Within r2SCAN+U, Sr2La2Cu3FeO10 (Pbam) is found to have a magnetization M of 0.00 μ_B/atom. Within Boltzmann equation in r2SCAN+rVV10, Al4SiC4 (Pnma) (temperature: 300, grain: 20) is found to have an average lattice thermal conductivity at room temperature from the Boltzmann transport equation with r2SCAN of 19.50 W/(m·K), an average relative linewidth ⟨Γ/ω⟩ at room temperature from the r2SCAN phonon Boltzmann equation of 1.53 %, an off-diagonal share of the lattice thermal conductivity at room temperature from r2SCAN Boltzmann transport of 4.02 % and a r²SCAN+rVV10 κl,avg at room temperature and grain size d = 20 nm of 6.63 W/(m·K). Within r2SCANh, Bi24B2O39 (P1) is found to have a theoretical energy band gap of 3.49 eV. A (111) slab of BeRh2O4 (Pnma) was studied in DFT (r2SCAN) (remark: may be polar), where its surface energy equals 2.01 J/m². Within DFT (r2SCAN), defect chalcopyrite ZnGa2Te4 (I-4) is found to have a magnetization M of 0.00 μ_B/atom. Ca3CdO4 (Cmmm) was studied in r2SCANh, where its electronic dielectric constant equals 3.71, its lowest Γ-point optical vibrational wavenumber equals 112 cm⁻¹ and its highest zone-centre vibrational frequency including the LO shift equals 562 cm⁻¹. Within hybrid DFT (HSE06), ilmenite-type CuVO3 (R-3) is found to have a ΔHf of -1.74 eV per atom. Within DFT (r2SCAN), Sc6HO (P-31c) (remark: the magnetic order is undecided) is found to have a magnetization M of 0.00 μ_B/atom. Sr2Ag5Cd5 (Pmmm) was studied in DFT (r2SCAN), where its ΔHf equals -0.24 eV per atom. A (11-21) slab of Sc3Tc (P6_3/mmc) was studied in r2SCAN+rVV10, where its surface energy equals 1.39 J/m². AgHgF6 (P-1) was studied in DFT (r2SCAN), where its compression modulus equals 17 GPa. Within AMSET (on r2SCAN's bands), Rb4Hf3S14 (C2/c) is found to have a μn (photodiode) of 2.4 cm²/Vs and a mobility μp of holes in the photodiode material of 3.8 cm²/Vs. Within G0W0 from r2SCAN (with r2SCAN's spin-orbit coupling added), tetragonal BiOBr (P4/nmm) is found to have a theoretical G0W0+SOC direct band gap of 3.47 eV and a theoretical direct QP gap minus fundamental QP gap (G_0W_0, SOC included) of 0.29 eV. Bi2(SO4)3 (R-3) was studied in an independent-particle absorption spectrum (r2SCAN, shifted to HSE06's gap), where its theoretical energy of the absorption threshold above the fundamental gap equals 0.07 eV, its optical anisotropy Δn (589 nm) equals 0.013 and its refractive index n (λ = 589 nm) equals 1.69. Li3Pd4Te (Im-3m) was studied in r2SCAN+rVV10, where its ΔHf equals -0.48 eV per atom. Ba6PtAu (P21/m) was studied in DFT (r2SCAN), where its cohesive energy (E_coh) equals 3.12 eV per atom. Within DFT (r2SCAN), Cu2MgGeTe4 (I-4) is found to have a pressure coefficient dν/dP of the highest optical mode at Γ of 8.54 cm⁻¹ per GPa, a −∂ln ω/∂ln V of the highest-frequency phonon at Γ of 1.63, a Raman pressure coefficient ∂ω/∂p (highest-frequency Raman line) of 8.54 cm⁻¹ per GPa, a minimum Grüneisen parameter of zone-center modes above 50 cm⁻¹ of -1.66, a B (hydrostatic compression) of 50 GPa and an ω_max(Γ) without LO-TO splitting of 263 cm⁻¹. Within DFT (r2SCAN), L12-ordered Mn3Ir is found to have a ΔHf of -0.36 eV per atom. Within DFT (r2SCAN), Co3AlSi5 (Imm2) is found to have a compression modulus of 181 GPa. CaIn (I4/mmm) was studied in r2SCAN with the coupling to phonons, where its electronic heat capacity coefficient calculated with r2SCAN, after any correction for spin-orbit interaction equals 2.49 mJ/(mol K²). Within DFT (r2SCAN), Ta3GeC2 (P6_3/mmc) is found to have a crystal density of 13.54 g/cm^3, a signed distance to the hull of all other phases (positive above) of 43 meV per atom, a cohesive energy (E_coh) of 7.72 eV per atom and a total DOS at the Fermi energy of 0.36 per eV per atom. Within Boltzmann equation in PBEsol, GaGe2Sb (I-42d) (temperature: 300) (remark: without scattering by electrons) is found to have an average phonon thermal conductivity at room temperature from Boltzmann transport with the PBEsol functional of 16.92 W/(m·K), a phonon thermal conductivity κph in the direction where it is lowest, from the Boltzmann equation with the PBEsol functional at room temperature of 16.18 W/(m·K) and a lattice thermal conductivity anisotropy κ_max/κ_min at room temperature (PBEsol, BTE) of 1.07. Sb3OTe3 (P6_3/m) was studied in r2SCAN+rVV10, where its magnetization M equals 0.00 μ_B/atom. Within hybrid DFT (HSE06), Lu2Hf2O7 (C2/m) is found to have a theoretical direct band gap of 5.97 eV and a theoretical band gap with SOC of 5.75 eV. HfMoO4 (C2/m) was studied in DFT-PBEsol, where its volume per atom equals 11.2 Å³/atom. A (0001) slab of NaInP2Se6 (P-31c) was studied in DFT (r2SCAN), where its IP equals 6.23 eV. Sr2GeO4 (P-3m1) was studied in hybrid DFT (HSE06), where its κph at room temperature along the most thermally conductive direction, from the BTE at the HSE06 level equals 3.02 W/(m·K). Ba2GdMoO6 (C2/m) was studied in r2SCAN+U, where its compression modulus equals 140 GPa. Within DFT-PBEsol, V3Al2O (P4_132) is found to have a shear modulus μ of 110 GPa and a Young's modulus of 278 GPa. Within DFT (r2SCAN), Hf2PtN (Cmcm) is found to have a ΔHf of -1.45 eV per atom. Within DFT (r2SCAN), a (0001) slab of V3MoO6 (R32) is found to have a surface energy of 1.69 J/m². Within DD-r2SCANH with spin-orbit coupling, monoclinic Cu2GeS3 is found to have a theoretical energy band gap of 0.95 eV. In experiments on it, the band gap is 1.59 eV (exciton photoluminescence).